Simulation summary

With PBE, we obtain for a free-standing 2D crystal of Ge4H (with Br for the outermost H) a work function of 5.44 eV.
Calculations on the (0001) surface of hcp Co in P63/mmc (14.1 Å film) with r2SCAN yield a work function of 5.00 eV. Experiment gives it a work function of 5.1 eV (hcp, (0001) face, 300 K, photoemission).
Calculations on the (001) surface of SeS in P4/mmm (8.2 Å film) with PW91 yield a work function of 5.20 eV.
With PBEsol, we obtain for ε-HfH2(100) surface in I4/mmm (8.7 Å film) a work function of 3.21 eV.
Calculations on a free-standing 2D crystal of WVS4 in C2/m (2 layers) with PBE+rVV10L yield a work function of 5.90 eV.
With PBE, we obtain for delafossite PdCoO2(10-10) surface in R-3m (6.6 Å film) a work function of 5.00 eV. When PdCoO2 (R-3m) is measured, the work function is 7.8 eV (single crystal, (0001) face, scanning tunnelling microscopy).
With PBEsol, we obtain for a (110) film of CoFe (about 10 Å thick, with Pd for the outermost Fe) a work function of 5.10 eV.
Calculations on a (10-10)-oriented film of In2BiTe3 (about 8 Å thick ({211} on the underlying cubic axes), with Y for the outermost In) with MS2 yield a work function of 4.95 eV.
With rev-vdW-DF2, we obtain for a free-standing 2D crystal of PbSiCSn in Pmm2 (2 layers) (remark: doubtful) a work function of 4.55 eV.
Calculations on the (100) surface of TiIrO4 in Cmmm (12.7 Å film) with PBE yield a work function of 5.79 eV.
With r²SCAN+rVV10, we obtain for gallium replacing germanium (GaGe) (site 2 of 2) in a sheet of GeAsSe (1 in 8) a work function of 5.91 eV.
Calculations on Co3Cu2(001) surface in Immm (6.3 Å film) with vdW-DF-cx yield a work function of 4.31 eV.